Simulation summary

Tl2Te2O7 (Imma)
functional: r2SCAN
volume: 15 Å³/atom

Rb6O (Cmmm)
functional: optB86b-vdW
volume: 60 Å³/atom

Ti2BO (Cmcm)
functional: r2SCAN
volume: 10 Å³/atom

ReSi2 (P6222)
functional: r2SCAN
volume: 13 Å³/atom
lab value: ReSi2 (I4/mmm): volume 12.58 Å³/atom (diffraction)

NF3 (P63mc)
functional: r2SCAN
volume: 15 Å³/atom

K7NaNb8O16F16 (Pm)
functional: r2SCANh
volume: 15 Å³/atom

Ba3SnTe (Pnma)
functional: r2SCAN
volume: 50 Å³/atom

ReAlSi (I4mm)
functional: r2SCAN+rVV10
volume: 13 Å³/atom

Mo2Ga2C (P6_3/mmc)
functional: r2SCAN
volume: 14 Å³/atom

Cu2Ge2HI3 (P3m1)
functional: HSE06+D3
volume: 25 Å³/atom

CsCuO (Cmcm)
functional: r2SCAN+U
volume: 26 Å³/atom
lab value: volume 25.60 Å³/atom (diffraction)

Li19Cu2Zn3Si8 (P-6m2)
functional: r2SCAN
volume: 16 Å³/atom